Computed values

At the GGA-PBE level, Ga2AlP3 (space group P3m1) shows a volume of 20.9 Å³/atom.
According to Stillinger-Weber (force field), Hg3S2Se (space group Cm) has a volume of 26.1 Å³/atom.
As measured, AlN (P63mc) has a volume of 10.43 Å³/atom (diffraction). According to GGA-PBE, cubic AlN (space group F-43m) has a volume of 10.7 Å³/atom.
At the SevenNet-0 (machine-learned potential) level, ordered Cd0.5Zn0.5Te (space group P3m1) shows a volume of 32.9 Å³/atom.
According to GGA-PBEsol, MgCdZn3S5 (space group R3m) has a volume of 20.9 Å³/atom.
At the GGA-PBE level, wurtzite Si0.5Ge0.5 shows a volume of 21.9 Å³/atom.
At the MACE-MPA-0 (machine-learned potential) level, Ba4Ti3SnO12 (space group R3m) shows a volume of 13.7 Å³/atom.
At the MACE-MPA-0 (machine-learned potential) level, Ga2Sc2PN3 (space group I4/mmm) shows a volume of 12.7 Å³/atom.
Experimentally, MnS2 (Pa-3) has a volume of 18.76 Å³/atom (diffraction). At the PBE+D3(BJ) level, MnS2 (space group P-1) shows a volume of 15.6 Å³/atom.
According to r²SCAN, In5GaAs6 (space group Cm) has a volume of 27.5 Å³/atom.
According to r²SCAN, GaH3 (space group Fd-3m) has a volume of 12.4 Å³/atom.
According to MACE-MPA-0 (machine-learned potential), SrCdF4 (space group R-3m) has a volume of 15.4 Å³/atom.